First-principles data

Pt2Sn5 (No. 166), (10-11) surface plane, 3.9 Å thick | hybrid DFT (HSE06) | electron work function 4.34 eV
KBiTe2 (R-3m), (10-10) surface, 7.8 Å film | DFT (r2SCAN) | electron work function 4.18 eV
CaIr2Sn2 (No. 129), (110) surface plane, 6.5 Å thick | r²SCAN+rVV10 | electron work function 3.92 eV
La5FeAg2 (No. 55), (010) surface plane, 12.2 Å thick | vdW-DF3-opt2 | electron work function 3.33 eV
Co2Pt, slab cut parallel to the (110) plane, film thickness ~7 Å, {100}-oriented with respect to the parent cubic axes | DFT (LDA) | electron work function 5.41 eV
MgRuGa, slab cut parallel to the (110) plane, around 14 angstroms thick, outermost gallium swapped out for tin | hybrid DFT (HSE06) | electron work function 4.30 eV
RhInBi (F-43m), (110) surface, 11.4 Å film | DFT (LDA) | electron work function 4.36 eV
NpSi (No. 63), (001) surface plane, 17.0 Å thick | DFT (PBEsol) | electron work function 4.22 eV
WIr3Co2 (No. 12), (110) surface plane, 7.6 Å thick | DFT (r2SCAN) | electron work function 4.77 eV
Y2Ni2Sn (No. 127), (100) surface plane, 10.9 Å thick | WC | electron work function 2.46 eV
Cs2IrCl4Br2 (I4/mmm), (101) surface, 11.9 Å film | DFT (PBEsol) | electron work function 5.58 eV
Nb2W2Mo3 (No. 12), (100) surface plane, 14.9 Å thick | OFR2 | electron work function 3.85 eV
Rh5Pd (No. 123), (101) surface plane, 10.4 Å thick | r²SCAN+SOC | electron work function 4.75 eV
alpha-FeSi2, (001) surface plane, 15.3 Å thick | optB88-vdW | electron work function 5.76 eV; vs lab value: FeSi2 (Cmce): work function = 4.7 eV (film, ultraviolet photoelectron spectroscopy)
CrRh3 (I4/mmm), (100) surface, 5.6 Å film | TASK (remark: doubtful) | electron work function 4.29 eV
VMoAs4 (No. 8), (010) surface plane, 4.9 Å thick | BEEF-vdW | electron work function 4.71 eV
Fe8Co2Si (No. 12), (100) surface plane, 13.7 Å thick | r²SCAN+rVV10 | electron work function 4.46 eV
AgCrTe2 (No. 166), (11-20) surface plane, 5.9 Å thick | DFT (LDA) | electron work function 5.07 eV
La4RhIn (No. 15), (001) surface plane, 11.2 Å thick | DFT (r2SCAN) | electron work function 2.67 eV
CaCo2P2 (P4/nmm), (100) surface, 3.8 Å film | DFT (PBEsol) | electron work function 3.69 eV
Pt3Si (No. 12), (010) surface plane, 11.7 Å thick | hybrid DFT (HSE06) | electron work function 5.17 eV
MgYPt2, (110) film, about 7 Å thick, with Cd for the outermost Mg | optB86b-vdW | electron work function 4.09 eV
Y3PSe2, slab cut parallel to the (10-10) plane, t_film ≈ 14 Å, surface ∥ parent {211}_cubic, outermost Y → Sc | HISS | electron work function 3.69 eV
PtPd8Sn2 (No. 71), (001) surface plane, 5.9 Å thick | hybrid DFT (HSE06) | electron work function 4.83 eV